Simulation summary

With r2SCAN, we obtain for GaAl$_{4}$N$_{5}$ [Imm2] an average volume per atom of 10.6 Å³ per atom.
Calculations on Cu4Ca2SiGeS8 [Amm2] with r2SCAN yield an average volume per atom of 19.9 Å³ per atom.
Calculations on AgPS [Pnma] (at p = 1.5 GPa) with PET-OMat-S (machine-learned potential) yield an average volume per atom of 20.7 Å³ per atom.
With r2SCAN, we obtain for TiIr$_{2}$Ga [I4/mmm] an average volume per atom of 14.3 Å³ per atom.
With PET-OMat-S (machine-learned potential), we obtain for Cd3BeS2Te2 [Pm] (-1.5% biaxial strain in the (001) plane) an average volume per atom of 27.0 Å³ per atom.
With PBEsol, we obtain for ZrTa$_{2}$SiC$_{4}$ [R3m] an average volume per atom of 10.8 Å³ per atom.
As measured, C14H14N4O6 (P-1) at ambient pressure has a volume of 9.12 Å³/atom (100 K, diffraction). With r2SCAN+rVV10, we obtain for C$_{14}$H$_{14}$N$_{4}$O$_{6}$ [P$\bar{1}$] (at p = 1.5 GPa) an average volume per atom of 8.0 Å³ per atom.
With r2SCAN, we obtain for TlPbGeO$_{3}$F [P$\bar{6}$m2] an average volume per atom of 19.8 Å³ per atom.
With SevenNet-l3i5 (machine-learned potential), we obtain for Hf5Se4 [I4/m] an average volume per atom of 21.9 Å³ per atom.
With HSE06+D3, we obtain for WMoSe$_{4}$ [P$\bar{6}$m2] (ordered P$\bar{6}$m2 structure with 50% unlike-atom pairs) an average volume per atom of 20.3 Å³ per atom.
With PBEsol, we obtain for Cu4Ge2TeSSe4 [Cm] (-1% biaxial strain in the (010) plane) an average volume per atom of 21.2 Å³ per atom.
With PBEsol, we obtain for B$_{3}$P$_{2}$As [P3m1] an average volume per atom of 12.2 Å³ per atom.